First-principles data

Task: estimate the MACE-MPA-0 (machine-learned potential) result for ScInCd2Al2O8 (Pm).
Answer: bulk modulus 146 GPa

Q: What does PBE give for a (111) film of TiH2 (about 10 Å thick)?
A: The work function is 4.16 eV.

Experimentally, V2C (Pbcn) has a volume of 10.99 Å³/atom (diffraction).
Q: What does PET-OMat-S (machine-learned potential) give for divanadium carbide (V₂C) (P3̄m1)?
A: The volume is 10.9 Å³/atom.

Task: estimate the SevenNet-l3i5 (machine-learned potential) result for the neutral point defect V(Mn) in Au-Mn compound AuMn (Pm3̄m) (Au-rich case, periodic cell with 32 atoms).
Answer: formation energy 0.84 eV

Task: estimate the LDA result for the (001) facet of manganese disulfide (MnS₂) (Pa3̄) (t_film = 5.5 Å).
Answer: largest spin moment on one atom 3.045 μB

Q: What does LDA+SOC give for the point defect P(N) (next to 3 Hf and 3 Zr) in hafnium zirconium titanium nitride HfZrTiN₃ (P3m1) (doped with 16.7% phosphorus)?
A: The density of states within about 0.4 eV of the Fermi level is 0.362 states/eV per atom.

Task: estimate the PBE result for RbCsGeF₆ (110) (F4̄3m) (t_film = 6.4 Å).
Answer: surface energy 0.12 J/m2

Task: estimate the LDA result for hcp lead.
Answer: density of states within about 0.2 eV of the Fermi level 0.508 states/eV per atom and mean Fermi velocity 12.29 10⁵ m/s